Simulation summary

crystal & symmetry & measured & functional & remark & result \\
\hline
intermetallic Ti$_{3}$PdAl$_{2}$ & Cmmm & - & EAM (force field) & doubtful: it relaxed to a cell whose proportions differ from the given one's by over 8% & polycrystalline shear modulus in the Voigt-Reuss-Hill approximation 27.78 GPa; VRH-averaged elastic modulus E 75.94 GPa; ν$_{H}$ 0.367; polycrystalline P-wave velocity 5.183 km/s; transverse sound velocity v$_{t}$ of the polycrystalline aggregate 2.375 km/s; Debye temperature (elastic) 309.4 K \\
ordered K$_{0.5}$Rb$_{0.5}$SeO$_{4}$F & P1 & - & SevenNet-l3i5 (machine-learned potential) & - & polycrystalline shear modulus in the Voigt-Reuss-Hill approximation 5.38 GPa; VRH-averaged elastic modulus E 13.89 GPa; highest Gamma-point phonon wavenumber of the calculated cell 909.2 cm⁻¹; enthalpy of mixing ΔH$_{mix}$ from the P$\bar{1}$ end members RbSeO$_{4}$F and KSeO$_{4}$F 1.588 meV/atom; ν$_{H}$ 0.291; polycrystalline P-wave velocity 2.470 km/s \\
intermetallic Nb$_{4}$VRu$_{3}$ & Cmmm & - & PET-OMat-S (machine-learned potential) & - & polycrystalline shear modulus in the Voigt-Reuss-Hill approximation 76.82 GPa; VRH-averaged elastic modulus E 206.3 GPa; highest Gamma-point phonon wavenumber of the calculated cell 251.6 cm⁻¹; enthalpy of mixing ΔH$_{mix}$ from the Cmmm end members V$_{5}$Ru$_{3}$ and Nb$_{5}$Ru$_{3}$ 9.738 meV/atom; ν$_{H}$ 0.343; polycrystalline P-wave velocity 5.837 km/s \\
Nb4Si4Bi3Sb & I4mm & - & PET-OMat-S (machine-learned potential) & - & polycrystalline shear modulus in the Voigt-Reuss-Hill approximation 76.97 GPa; VRH-averaged elastic modulus E 188.2 GPa; highest Gamma-point phonon wavenumber of the calculated cell 352.4 cm⁻¹; enthalpy of mixing ΔH$_{mix}$ from the P4/nmm end members NbSiSb and NbSiBi 6.903 meV/atom; ν$_{H}$ 0.223; polycrystalline P-wave velocity 4.980 km/s \\
Y4AlGa3O12 & P-1 & - & MACE-MPA-0+D3(BJ) (machine-learned potential) & - & polycrystalline shear modulus in the Voigt-Reuss-Hill approximation 92.99 GPa; VRH-averaged elastic modulus E 240.0 GPa; highest Gamma-point phonon wavenumber of the calculated cell 675.2 cm⁻¹; enthalpy of mixing ΔH$_{mix}$ from the Pnma end members YGaO$_{3}$ and YAlO$_{3}$ 4.925 meV/atom; ν$_{H}$ 0.291; polycrystalline P-wave velocity 7.285 km/s \\
Ti$_{6}$AsPO & Cm & - & MACE-MPA-0 (machine-learned potential) & - & polycrystalline shear modulus in the Voigt-Reuss-Hill approximation 74.32 GPa; VRH-averaged elastic modulus E 192.8 GPa; highest Gamma-point phonon wavenumber of the calculated cell 381.1 cm⁻¹; enthalpy of mixing ΔH$_{mix}$ from the C2/m end members Ti$_{6}$As$_{2}$O and Ti$_{6}$P$_{2}$O 2.566 meV/atom; ν$_{H}$ 0.297; polycrystalline P-wave velocity 6.930 km/s \\
Ag2Au6Sn & Immm & - & PET-OMAD-S (machine-learned potential) & - & polycrystalline shear modulus in the Voigt-Reuss-Hill approximation 19.56 GPa; VRH-averaged elastic modulus E 55.88 GPa; highest Gamma-point phonon wavenumber of the calculated cell 138.9 cm⁻¹; enthalpy of mixing ΔH$_{mix}$ from the I4/mmm end members Ag$_{8}$Sn and Au$_{8}$Sn -26.74 meV/atom; ν$_{H}$ 0.428; polycrystalline P-wave velocity 3.128 km/s \\
PtCu3 & Fmmm & - & EAM (force field) & - & polycrystalline shear modulus in the Voigt-Reuss-Hill approximation 52.56 GPa; VRH-averaged elastic modulus E 142.2 GPa; c$_{11}$ 189.2 GPa; c$_{12}$ 138.1 GPa; c$_{13}$ 146.6 GPa; c$_{33}$ 209.7 GPa \\
Cs2Li2CdHgSe4 & C222 & - & PET-OMAD-S (machine-learned potential) & - & polycrystalline shear modulus in the Voigt-Reuss-Hill approximation 14.08 GPa; VRH-averaged elastic modulus E 35.21 GPa; highest Gamma-point phonon wavenumber of the calculated cell 314.9 cm⁻¹; enthalpy of mixing ΔH$_{mix}$ from the I$\bar{4}$m2 end members CsLiHgSe$_{2}$ and CsLiCdSe$_{2}$ 0.821 meV/atom; ν$_{H}$ 0.250; polycrystalline P-wave velocity 2.768 km/s \\
Sb$_{2}$Te$_{3}$ & Fdd2 & Sb2Te3 (R-3m): shear modulus = 18 GPa (polycrystal, 300 K, resonant ultrasound), Young's modulus = 45 GPa (polycrystal, 300 K, resonant ultrasound), longitudinal speed of sound = 2900 m/s (bulk reference value), transverse speed of sound = 1.75 km/s (polycrystal, 300 K, resonant ultrasound), Debye temperature = 160 K & DFT-LDA & - & polycrystalline shear modulus in the Voigt-Reuss-Hill approximation 14.66 GPa; VRH-averaged elastic modulus E 37.51 GPa; ν$_{H}$ 0.280; polycrystalline P-wave velocity 2.670 km/s; transverse sound velocity v$_{t}$ of the polycrystalline aggregate 1.477 km/s; Debye temperature (elastic) 156.0 K \\
ordered CaPdSn$_{0.5}$Ge$_{1.5}$ & Cm & - & PET-MAD-S 1.6 (machine-learned potential) & - & polycrystalline shear modulus in the Voigt-Reuss-Hill approximation 32.51 GPa; VRH-averaged elastic modulus E 84.38 GPa; highest Gamma-point phonon wavenumber of the calculated cell 225.8 cm⁻¹; enthalpy of mixing ΔH$_{mix}$ from the Cmcm end members CaPdSn$_{2}$ and CaPdGe$_{2}$ 12.69 meV/atom; ν$_{H}$ 0.298; polycrystalline P-wave velocity 4.149 km/s \\
intermetallic Fe$_{3}$Pd$_{4}$Ni$_{2}$ & C2/m & - & SevenNet-0 (machine-learned potential) & - & polycrystalline shear modulus in the Voigt-Reuss-Hill approximation 36.49 GPa; VRH-averaged elastic modulus E 101.5 GPa; highest Gamma-point phonon wavenumber of the calculated cell 206.2 cm⁻¹; ν$_{H}$ 0.391; polycrystalline P-wave velocity 4.559 km/s; transverse sound velocity v$_{t}$ of the polycrystalline aggregate 1.925 km/s \\